First-principles data

- thortveitite (scandium disilicate) in C2/m: r²SCAN Hill shear modulus 78.22 GPa, Young's modulus (Voigt–Reuss–Hill average) 203.8 GPa, VRH Poisson's ratio 0.303, isotropic aggregate VP 9.063 km s⁻¹, transverse elastic wave velocity in the polycrystal 4.819 km s⁻¹, ΘD (elastic) 708.9 K [experiment: Young's modulus = 229 GPa (beta (type C), ceramic, 300 K, nanoindentation)]
- HfPdSb in Pnma, (010) surface, 8.7 Å film: HSE calculated energy band gap 0.00 eV
- Ga2Al3O8 in C2/m: GGA-PBEsol volume per atom 9.8 Å3/atom
- NiZnAl4 in Fddd, Sn substituting for Al, 1 in 16: SevenNet-0 (machine-learned potential) energy of substitution 0.42 eV